Crystal & Space group & Case & measured & Method & Remark & Computed band gap [eV] \\
\hline
La2Co2GaAs & Imm2, orthorhombic & - & - & optB88-vdW & - & 0.0 \\
Si4Ge3C & P-43m & - & - & revPBE & - & 0.0 \\
Hf3SiO8 & P2/m, monoclinic & external pressure of 12 GPa & - & PBE & - & 3.2 \\
HfMoN2 & P4/mmm, tetragonal & - & - & PBEsol & - & 0.0 \\
alpha-GeTe & R3m, rhombohedral & - & band gap = 0.6 eV (distorted rock salt) & HSE06@PBE & - & 0.7 \\
ScN & P63/mmc & +1.5% biaxial strain in the (0001) plane, other dimensions held & unstrained ScN (Fm-3m): band gap = 0.9 eV & GW (G₀W₀@PBE) & - & 1.6 \\
InSb & P4/mmm, tetragonal & initially P4/mmm & InSb (zincblende, F-43m): band gap = 0.17 eV (300 K) & PBEsol & - & 0.0 \\
Sc3AlN4 & Pm & on the lattice of In3AlN4 & - & optB86b-vdW & - & 2.9 \\
HfSnO4 & Cmmm, orthorhombic & under uniaxial strain of +1% in the [001] direction & - & vdW-DF & - & 1.7 \\
SnGePb8 & R3m, rhombohedral & - & - & r2SCAN & - & 0.0 \\
Sr2HfNbO6 & P4/mmm & on the lattice of Ba2HfNbO6 & - & PBEsol & - & 0.0 \\
NaMgF3 & Pm-3m & - & - & HSE06@PBE & - & 8.2 \\
GaBNP & P-6m2 & +1% biaxial strain in the (0001) plane, other dimensions held & - & r2SCAN+rVV10 & - & 1.1 \\
WMoSe4 & P-6m2, hexagonal & - & Mo0.5W0.5Se2 (monolayer, P63/mmc): optical gap = 1.57 eV (monolayer, 300 K, photoluminescence) & HSE06@PBE & - & 1.3 \\
Y4MgZnSe8 & F-43m, cubic & external pressure of 2 GPa & - & PBE0@PBE & - & 2.2 \\
KLiTa2O6 & R3, rhombohedral & - & - & HSE06@PBE & - & 4.7 \\
Cr2I2ClBr3 & - & free-standing 2D crystal & - & PBE & - & 1.3 \\
Al3As2Sb & Imm2 & +0.8% uniaxial strain along [100] & - & HSE06 & - & 1.8 \\
Ti2CO2 & I-4m2 & - & - & HSE06 & - & 1.9 \\
Sc3InN4 & R-3m, rhombohedral & under uniaxial strain of +1.5% in the [1-100] direction & - & WC & - & 0.6 \\
Ti2WGe6 & C222, orthorhombic & (001) in-plane biaxial strain of +3%, no out-of-plane cell relaxation & - & LDA & - & 0.0 \\
Y2Sc3AlN6 & P3m1 & - & - & revPBE & doubtful: the gap is so narrow that the bands may be crossed or inverted & 0.1 \\
CdHgTe2 & Cm, monoclinic & - & - & r2SCAN & - & 0.2 \\
W2MoSi6 & C222, orthorhombic & under uniaxial strain of +4.5% in the [100] direction & - & HSE06 & - & 0.3 \\